Simulation summary

crystal; symmetry; case; functional; result; experiment
La4Ti3O12; No. 148; -0.8% biaxial strain parallel to (0001); mBJ; calculated direct gap Eg,dir 3.810 eV; unstrained La4Ti3O12 (R-3): band gap 3.95 eV (powder, diffuse reflectance onset)
Mn4FeAl2O; No. 164; -; GGA-PBEsol; V/N 11 A^3/atom; -